Simulation summary

BEEF-vdW run on Y-Ta-Rh compound YTa2Rh3 [P4/mmm] finished: ΔH_f = -0.5 eV per atom
SCAN+rVV10 run on ordered Al1.25Ga0.75O3 [P1] finished: ΔE_mix vs. Pbcn Ga2O3 and Pbcn Al2O3 = 2.194 meV/atom
revTPSS run on alpha-BiBO [C2] finished: calculated energy gap = 4.0 eV [measured: band gap 4.55 eV (single crystal)]
r2SCAN meta-GGA run on Ti-Co-Ni compound Ti4Co7Ni [P2/m] finished: DOS near E_F (about ±0.4 eV) = 1.307 states/eV per atom, max. Γ phonon freq. (computed cell) = 388.5 cm⁻¹